GGA-PBE run on SrCdPF (No. 129) (remark: without LO-TO splitting) finished: highest optical phonon frequency at Γ = 294 cm^-1
GGA-PBEsol run on La2S2Te (I4/mmm) (remark: without LO-TO splitting) finished: highest optical phonon frequency at Γ = 309 cm^-1
GGA-PBE run on alpha-sodium cobalt oxide, at 5 gigapascals (remark: without LO-TO splitting) finished: highest optical phonon frequency at Γ = 576 cm^-1; vs experiment: NaCoO2 (alpha, three-layer hexagonal cell, R-3m) at ambient pressure: highest zone-centre phonon 586.4 cm⁻¹ (powder, 300 K, Raman)
PBEsol+D3(BJ) run on GaP (gallium monophosphide) (No. 186), cell parameters taken from GaAs (remark: without LO-TO splitting) finished: highest optical phonon frequency at Γ = 324 cm^-1; vs experiment: unstrained GaP (zinc blende, F-43m): highest zone-centre phonon 367.3 cm⁻¹ (300 K, Raman scattering)